Calculated properties

Task: estimate the hybrid DFT (HSE06) result for a neutral missing C atom (VC) in PbC₂N₂S₂ (C2/c) (28-atom supercell).
Answer: computed widest gap near the Fermi level 1.991 eV, computed gap between filled and empty levels 1.991 eV, net spin moment of the cell 2 μB and largest spin moment on one atom 0.547 μB

Q: What does hybrid DFT (HSE06) give for a neutral missing Sc atom (VSc) (site 2 of 3) in YSc₆N₇ (Immm) (28-atom supercell)?
A: The computed widest gap near the Fermi level is 1.391 eV and the computed gap between filled and empty levels is 0.000 eV.

In the lab, undoped CuInS2 (chalcopyrite, I-42d) shows a band gap of 1.5 eV.
Task: estimate the r²SCAN+D3(BJ)-ATM result for substitutional W on the In site (WIn) in CuAu-ordered copper indium sulfide (1 of 8 replaced).
Answer: computed widest gap near the Fermi level 0.349 eV and computed gap between filled and empty levels 0.074 eV

Q: What does hybrid DFT (HSE06) give for Li substituting for Mg (site 2 of 2) in Mg2Cd4SeTe5 (Pmm2) (1 in 4)?
A: The computed widest gap near the Fermi level is 1.865 eV and the computed gap between filled and empty levels is 0.000 eV.

Task: estimate the HSE12 result for a neutral Se antisite on the Te site (SeTe) (site 1 of 3) in SnGe₃SeTe₃ (Pm) (32-atom supercell).
Answer: computed widest gap near the Fermi level 0.695 eV and computed gap between filled and empty levels 0.695 eV

Task: estimate the DFT (PBEsol) result for neutral interstitial Cl (Clᵢ) in Rb₂NaIrCl₆ (I4/m) (30-atom supercell).
Answer: computed widest gap near the Fermi level 1.233 eV and computed gap between filled and empty levels 0.000 eV

Q: What does DD-r²SCANH give for substitutional O on the N site (ON) (site 1 of 2) in Al₄N₃P (Cmc2₁) (1 of 18 replaced)?
A: The computed widest gap near the Fermi level is 1.905 eV, the computed gap between filled and empty levels is 1.905 eV, the net spin moment of the cell is 1 μB and the largest spin moment on one atom is 0.092 μB.

In the lab, GaS (3-layer polytype, R-3m) shows a band gap of 2.55 eV (film, room-temperature photoluminescence).
Q: What does rSCAN give for substitutional Rh on the Ga site (RhGa) in gallium(II) sulfide (R3̄m) (1 of 14 replaced)?
A: The computed widest gap near the Fermi level is 0.729 eV and the computed gap between filled and empty levels is 0.729 eV.

Task: estimate the PBEsol+D3(BJ) result for GaAl3Sb4 (P3m1).
Answer: computed widest gap near the Fermi level 0.449 eV and computed gap between filled and empty levels 0.449 eV

Q: What does DD-RSH-CAM give for substitutional In on the B site (InB) in copper(I) tetracyanoborate (P4̄3m) (1 of 4 replaced)?
A: The computed widest gap near the Fermi level is 7.074 eV and the computed gap between filled and empty levels is 7.074 eV.

Task: estimate the DFT (r2SCAN) result for a neutral Ti vacancy in Ba3Ti2SnO9 (P-3m1) (30-atom cell).
Answer: computed widest gap near the Fermi level 1.789 eV and computed gap between filled and empty levels 0.000 eV

Measurements on CdGeAs2 (I-42d) find a band gap of 0.53 eV (chalcopyrite, 298 K).
Q: What does HSEsol give for chalcopyrite cadmium germanium arsenide?
A: The computed widest gap near the Fermi level is 0.356 eV and the computed gap between filled and empty levels is 0.356 eV.

Task: estimate the r²SCAN+D3(BJ) result for ordered CdSe₀.₇₅Te₀.₂₅ (R3m).
Answer: computed widest gap near the Fermi level 0.530 eV and computed gap between filled and empty levels 0.530 eV

Q: What does PBEsol+D3 give for substitutional S on the N site (SN) (next to 1 Al and 3 Ga) in ordered Ga₀.₅Al₀.₅N (R3m) (1 of 16 replaced)?
A: The computed widest gap near the Fermi level is 1.649 eV and the computed gap between filled and empty levels is 0.000 eV.

Task: estimate the hybrid DFT (HSE06) result for substitutional Y on the Hf site (YHf) (site 1 of 2) in Hf₃GeO₈ (P2/m) (1 of 6 replaced).
Answer: computed widest gap near the Fermi level 2.346 eV, computed gap between filled and empty levels 2.020 eV, net spin moment of the cell 1 μB and largest spin moment on one atom 0.850 μB

Experiment gives undoped CaF2 (Fm-3m) an optical gap of 11.11 eV (single crystal, synchrotron normal-incidence reflectance).
Task: estimate the r²SCAN+rVV10 result for Pd substituting for Ca in CaF2 (Fm-3m) (1 in 8).
Answer: computed widest gap near the Fermi level 3.365 eV and computed gap between filled and empty levels 1.997 eV

Q: What does hybrid DFT (HSE06) give for Ag₂CdSiSe₂Te₂ (C2)?
A: The computed widest gap near the Fermi level is 1.303 eV and the computed gap between filled and empty levels is 1.303 eV.

Q: What does B3LYP give for Pb7S3Se4 (C2/m)?
A: The computed widest gap near the Fermi level is 1.273 eV and the computed gap between filled and empty levels is 1.273 eV.

Task: estimate the hybrid DFT (HSE06) result for substitutional Ge on the Al site (GeAl) in AlSnO₃ (P3̄1m) (1 of 6 replaced).
Answer: computed widest gap near the Fermi level 2.665 eV and computed gap between filled and empty levels 0.000 eV

In experiments on undoped MnCN2 (R-3m), the band gap is 3.4 eV (powder, 295 K, N K-edge X-ray emission and absorption).
Q: What does hybrid DFT (HSE06) give for substitutional S on the N site (SN) in manganese carbodiimide (R3̄m) (1 of 16 replaced)?
A: The computed widest gap near the Fermi level is 2.584 eV and the computed gap between filled and empty levels is 0.000 eV.

Q: What does DFT (PBEsol) give for neutral O in an interstitial position (Oᵢ) in RbAgSiF₆ (P312) (27-atom supercell)?
A: The computed widest gap near the Fermi level is 2.721 eV and the computed gap between filled and empty levels is 0.000 eV.

In experiments on RbPb2Br5 (I4/mcm), the optical gap is 3.42 eV (polarized optical absorption edge).
Q: What does hybrid DFT (HSE06) give for RbPb₂Br₅ (I4/mcm)?
A: The computed widest gap near the Fermi level is 3.871 eV and the computed gap between filled and empty levels is 3.871 eV.

In the lab, TiO2 (Pbcn) shows a band gap of 3.18 eV (powder, nanostructure, valence-loss EELS and UV-VIS diffuse reflectance).
Task: estimate the DFT (r2SCAN) result for substitutional Cu on the Ti site (CuTi) in titanium dioxide-II (Pbcn) (Cu doping level: 12.5%).
Answer: computed widest gap near the Fermi level 1.932 eV and computed gap between filled and empty levels 0.069 eV

Task: estimate the r²SCANh result for In₃Ga₃PSb₅ (Cm) (remark: doubtful: differences from other cells or methods may come from unequal k-meshes, smearings or other settings).
Answer: computed widest gap near the Fermi level 0.696 eV and computed gap between filled and empty levels 0.696 eV